DFT results

## Ca2AuZn3 (R-3m)
r²SCAN+SOC results
mean atomic volume: 19.7 Å3/atom

## BeSiAs2 (Pna2_1, no. 33)
SevenNet-0 (machine-learned potential) results
mean atomic volume: 19.3 Å3/atom

## CrRh (P4/mmm)
PET-OMat-S (machine-learned potential) results
mean atomic volume: 13.0 Å3/atom

## Ba2IrO4 (I4/mmm), +1% biaxial strain in the (110) plane
PBEsol results
mean atomic volume: 15.1 Å3/atom

## VCuAg2Te4 (P-42m, no. 111)
LDA results
mean atomic volume: 26.9 Å3/atom

## sodium chloride (NaCl) (Cmcm, no. 63)
LDA results
mean atomic volume: 20.9 Å3/atom
experiment: NaCl (Fm-3m): volume 22.42 Å³/atom (295 K, diffraction)

## K2Li2TiSe4 (C2/m)
HSE12 results
mean atomic volume: 23.1 Å3/atom

## 4H-silicon carbide (P6_3mc, no. 186), under an applied pressure of 10 GPa
MS0 results
mean atomic volume: 10.0 Å3/atom
experiment: SiC (R3m) at ambient pressure: volume 10.35 Å³/atom (diffraction)